First-principles data

GW (G₀W₀@PBE) gives AlInCO (space group P63mc, #186) a calculated minimum direct band gap of 1.071 eV.
Measurements on PbSnO3 (Fd-3m) find a band gap of 2.8 eV (powder, UV-vis diffuse reflectance). HSE06 hybrid DFT predicts that PbSnO3 (space group Amm2) has a calculated minimum direct band gap of 3.331 eV.
DFT (PBEsol) predicts that NbBa2AlO6 (space group P4/mmm, #123) has a calculated minimum direct band gap of 0.793 eV.
HSE06 hybrid DFT gives In3GaAl4O12 (space group R3) (at 10 GPa) a calculated minimum direct band gap of 4.734 eV.